{"compound": "monoclinic GaNbO4", "space_group": "C2/m", "system": "(010) plane strained biaxially by +0.75%", "method": "DFT-PBEsol", "a-axis length [Å]": 12.63, "lattice constant b [Å]": 3.766, "length of lattice vector c [Å]": 6.663, "ρ [g/cm3]": 4.993, "average nearest-neighbour interatomic distance [Å]": 1.886, "smallest first-neighbour distance of oxygen [Å]": 1.802, "experiment": "GaNbO4 (C2/m): a = 12.66, b = 3.792, c = 6.615 Å (diffraction, on the paper's own axes)"}
{"compound": "2H-WSe2", "space_group": "P63/mmc", "system": "+4.5% shear strain between [1-100] and [0001]", "method": "DFT (LDA)", "remark": "doubtful", "conduction-band effective mass [m_0]": 0.44}